Computed values

ZrZn3Cs2F12 [R-3m], +2.4% (0001) biaxial strain by r2SCAN -> atomic volume 17.5 Å^3/atom
stannite ZnCu2GeSe4 by PBEsol -> atomic volume 21.5 Å^3/atom [experimental value: volume = 21.73 Å³/atom (diffraction)]
ordered CdS0.4Se0.2Te0.4 [I-4m2] by HSE06+D3(BJ) -> calculated band gap E_g 1.23 eV
Ag2FeSnS4 [I-42m] by PBE -> atomic volume 23.7 Å^3/atom [experimental value: volume = 22.57 Å³/atom (diffraction)]
MoSeTe [P3m1], +1.5% (0001) biaxial strain, out-of-plane dimension fixed by PBE+D3(BJ) -> E(ε) − E(0) 5.485 meV atom⁻¹, average of the two in-plane principal stresses (tension taken as positive) 2.734 GPa
trigonal Te [P3121], +3% (0001) biaxial strain by PBEsol+D3 (remark: without LO-TO splitting) -> highest phonon wavenumber at q = 0 (without LO–TO splitting) 125 cm⁻¹ [experimental value: unstrained Te (P3221): highest zone-centre phonon = 141 cm⁻¹ (Raman at room temperature)]
ordered InP0.75As0.25 [Amm2], uniaxially strained by -2% along [001] by PBEsol -> calculated direct gap E_g,dir 0.237 eV
AlGa2Sb3 [P3m1], +1% (10-10) biaxial strain by PET-MAD-S 1.6 (machine-learned potential) -> frequency of the lowest Γ-point optical mode (negative values denote imaginary frequencies) 30.54 cm⁻¹